First-principles data

rVV10 predicts that Sc2Se2Te (R-3m) has a volume of 27 Å³ per atom.

WC gives ordered Hf₀.₅Ti₀.₅S₂ (P2₁2₁2) a volume of 20 Å³ per atom.

PET-OMat-S (machine-learned potential) predicts that V₂TaNbO₈ (C222) has a volume of 13 Å³ per atom.

PBEsol gives YAgSi (P6̄2m) a volume of 19 Å³ per atom.

Measurements on Li2SiO3 (Cmc21) find a volume of 9.84 Å³/atom (diffraction). PW91 gives Li₂SiO₃ (Cmc2₁) a volume of 10 Å³ per atom.

PET-OMat-S (machine-learned potential) gives Pt₂Pd₆SiGe₇ (Cm) a volume of 17 Å³ per atom.

In the lab, Ta2O5 (Pmmm) shows a volume of 12.73 Å³/atom (diffraction). PBEsol predicts that Ta₂O₅ (Pmmn) has a volume of 14 Å³ per atom.

PET-OMAD-S (machine-learned potential) predicts that In₂GaP₃ (Imm2) has a volume of 24 Å³ per atom.

Tersoff (force field) predicts that ordered Si₀.₁₂₅Ge₀.₈₇₅ (R3) has a volume of 21 Å³ per atom.

In experiments on SiS2 (I-42d), the volume is 21.34 Å³/atom (diffraction). SevenNet-l3i5 (machine-learned potential) predicts that HP3-SiS₂ has a volume of 23 Å³ per atom.

PBE gives LaSn₂Pb (P4/mmm) a volume of 29 Å³ per atom.

PBE predicts that NaBaPdH₃ (P6₃/mmc) has a volume of 17 Å³ per atom.